Calculated properties

compound & space group & case & experimental value & theory & result \\
\hline
C15 HfW2 & Fd-3m & - & - & DFT-PBEsol & VRH Poisson's ratio 0.318; longitudinal acoustic velocity (polycrystalline average) 4.670 km s⁻¹; polycrystalline transverse sound velocity 2.415 km s⁻¹; Debye temperature from elastic constants 307.9 K \\
rock-salt magnesium monoxide & - & shear strain of +1.5% between the [001] and [110] directions & MgO (periclase, Fm-3m): longitudinal speed of sound = 9.7 km/s (298 K, VRH aggregate from single-crystal moduli); unstrained MgO (Fm-3m): Poisson's ratio = 0.18 (295 K, Voigt-Reuss-Hill average of measured elastic constants), transverse speed of sound = 6.04 km/s (isotropic average); unstrained MgO (periclase, Fm-3m): Debye temperature = 942 K (298 K, from elastic constants, from room-temperature elastic data) & DFT-PBEsol & VRH Poisson's ratio 0.187; longitudinal acoustic velocity (polycrystalline average) 9.523 km s⁻¹; polycrystalline transverse sound velocity 5.911 km s⁻¹; Debye temperature from elastic constants 920.3 K \\
Ti3CdC & Pm-3m & - & - & DFT-r2SCAN & VRH Poisson's ratio 0.214; longitudinal acoustic velocity (polycrystalline average) 7.142 km s⁻¹; polycrystalline transverse sound velocity 4.308 km s⁻¹; Debye temperature from elastic constants 574.3 K \\
CsCl-type MgAg & - & - & - & PET-OMAD-S (machine-learned potential) & VRH Poisson's ratio 0.322; longitudinal acoustic velocity (polycrystalline average) 4.074 km s⁻¹; polycrystalline transverse sound velocity 2.089 km s⁻¹; Debye temperature from elastic constants 267.6 K \\
cubic sodium antimony hexafluoride & Fm-3m & at 2.5 GPa & - & DFT-PBEsol & VRH Poisson's ratio 0.360 \\
rock-salt silver monochloride & Fm-3m & starting from the P21/m structure & Poisson's ratio = 0.413 (rock salt, 300 K, Hill average of single-crystal constants, ultrasonic pulse), longitudinal speed of sound = 3.132 km/s (rock salt, 293 K, Hill average of single-crystal constants, ultrasonic pulse), transverse speed of sound = 1.206 km/s (rock salt, 300 K, Hill average of single-crystal constants, ultrasonic pulse), Debye temperature = 183 K (298 K, calorimetric, fitted to room-temperature data) & DFT-PBEsol & VRH Poisson's ratio 0.435; longitudinal acoustic velocity (polycrystalline average) 3.387 km s⁻¹; polycrystalline transverse sound velocity 1.151 km s⁻¹; Debye temperature from elastic constants 143.1 K \\
B2 MgRh & - & - & - & DFT (LDA) & VRH Poisson's ratio 0.294; longitudinal acoustic velocity (polycrystalline average) 5.577 km s⁻¹; polycrystalline transverse sound velocity 3.012 km s⁻¹; Debye temperature from elastic constants 413.2 K \\
cubic sodium monoxide & Fm-3m & at 7.5 GPa & - & DFT-PBE & VRH Poisson's ratio 0.287; longitudinal acoustic velocity (polycrystalline average) 6.917 km s⁻¹; polycrystalline transverse sound velocity 3.778 km s⁻¹; Debye temperature from elastic constants 534.1 K \\